At the SevenNet-0 (machine-learned potential) level, an isolated sheet of F1 I1 Pb1 shows a min. optical phonon freq. at Γ (imag. as negative) of 33.16 cm⁻¹. According to LDA, orthorhombic Co1 Cu1 S2 Y4 in Amm2 (+1.5% biaxial strain in the (001) plane) has a N(E) within ~0.2 eV of EF of 0.638 states/eV per atom. At the AM05 level, LaTiNi2Ge2 in P-3m1 (+1% biaxial strain in the (0001) plane) shows a N(E) within ~0.2 eV of EF of 0.671 states/eV per atom. According to GGA-PBEsol, tetragonal ordered Ir3Sn0.5Ge0.5 in I-42m has a cell volume per atom of 15 Å³ per atom. According to WC, L12 YPt3 has a N(E) within ~0.2 eV of EF of 0.745 states/eV per atom and a Fermi velocity averaged over the Fermi surface of 3.962 10⁵ m/s. According to HSE06, tetragonal Al1 Cu1 V1 in P4/nmm (-1.5% biaxial strain in the (100) plane) has a N(E) within ~0.2 eV of EF of 0.334 states/eV per atom. At the HSE06+D3 level, triclinic C4H12F4O2Se2Sn2 in P-1 (remark: doubtful: the cell may not be fully relaxed) shows a me* of 1.38 mₑ. At the optPBE-vdW level, hexagonal Al1 Ga1 Mn4 N2 in P-6m2 shows a cell volume per atom of 11 Å³ per atom. According to HLE17, rhombohedral Pt1 S7 Sn3 Te1 in R3m (+3% uniaxial strain along [0001]) has a direction-averaged hole mass mh (harmonic mean) of 0.641 mₑ. At the PBE0-1/3 level, tetragonal Ge2 S8 Si1 Sn1 in P-4 shows an onset of the high-absorption region (α ≥ 10/μm) of 5.068 eV, a reflectance R at λ = 589 nm of 16.02 %, a real refractive index (589 nm) of 2.334, an imaginary refractive index (589 nm) of 0.000, a real refractive index (193 nm) of 3.013 and an imaginary refractive index (193 nm) of 0.787. At the HSE06 level, orthorhombic C1 N4 Si2 in Aea2 (-4.5% biaxial strain in the (010) plane) shows a lattice parameter along the a axis of 5.238 angstrom, a unit-cell parameter b of 14.08 angstrom, a c of 4.640 angstrom, a density ρ of 2.411 g/cm^3, an average nearest-neighbor distance of 1.481 angstrom and a shortest bond length from Si to its first coordination sphere of 1.690 angstrom. In the lab, C1 N4 Si2 (Aea2) shows a = 5.44, b = 13.58, c = 4.81 Å (powder, diffraction, on the paper's own axes). At the LDA level, tetragonal Hg1 O6 Ta2 in P4_2/mnm (remark: doubtful: it includes the strain energy of another functional's geometry) shows a ΔHf of -2.6 eV/atom. According to MACE-MPA-0 (machine-learned potential), hexagonal Ag1 O2 Y1 in P6_3/mmc has a cell volume per atom of 17 Å³ per atom. At the MS-PBEl level, V3Mn4Ge in R-3m (remark: doubtful) shows a net magnetic moment μ of 0.6 μB per atom. According to RPA@PBEsol, orthorhombic Fe2 Ni1 in Immm (remark: doubtful: it includes the strain energy of another functional's geometry) has a ΔHf of 0.0 eV/atom. At the r²SCAN level, tetragonal Al1 Zn2 Zr5 in I4/mmm shows a density ρ of 6.471 g/cm^3, an average nearest-neighbor distance of 2.958 angstrom, a lattice parameter along the a axis of 4.391 angstrom, a c of 16.34 angstrom and a ⟨d⟩ from the Zr site to its 12 NNs of 3.046 angstrom.